First-principles data

Calculations on Na2HCl (R-3m, no. 166) with PBEsol yield an elastic Debye temperature of 344.6 K.
With r2SCAN, we obtain for matlockite (PbFCl) (P4/nmm) (at 2 GPa) a melting point of 1066 K. As measured, PbFCl (PbFCl type, P4/nmm) at ambient pressure has a melting point of 874 K.
Calculations on CdPbO2 (P21/m, no. 11) with mBJ yield a calculated band gap of 1.80 eV.
With PBE, we obtain for LaB2C2 (P4/mbm, no. 127) (-1% equibiaxial strain in (001)) a density of states within about 0.2 eV of the Fermi level of 0.189 states/eV per atom, an energy relative to the unstrained cell of 4.294 meV/atom and a mean in-plane stress, positive in tension of -5.923 GPa.
With GLLB-SC, we obtain for Li8HfO6 (R-3) (-1.5% biaxial strain in the (0001) plane) a calculated band gap of 9.02 eV.
With PW91, we obtain for cubic CsPbBr3 (Pm-3m) (+1.6% uniaxial strain along [111], other dimensions held) a hole mass (harmonic mean over directions) of 0.181 m_e, an energy relative to the unstrained cell of 0.792 meV/atom and a uniaxial stress, positive in tension of 0.378 GPa. In experiments on unstrained CsPbBr3 (Pnma), the hole mass is 0.26 m_e (angle-resolved photoelectron spectroscopy).
Calculations on FeCo2Ni3 (P2/m) (+1.5% biaxial strain in the (001) plane) with LDA yield a volume of 10.4 Å³/atom.
Calculations on RbAu5 (P6/mmm, no. 191) with PBEsol yield a volume of 21.3 Å³/atom. In the lab, it shows a volume of 21.29 Å³/atom (diffraction).